Simulation summary

Hf₂SSe₃ (space group C2/m) by M06-SX => calculated band gap 1.4 eV [measured: Hf2SSe3 (alloy, P-3m1): band gap = 1.35 eV (300 K, optical absorption edge)]
tungsten vanadium carbide (W₃VC₄) (space group Cmm2) by PET-MAD-S 1.6 (machine-learned potential) => enthalpy of formation -0.3 eV per atom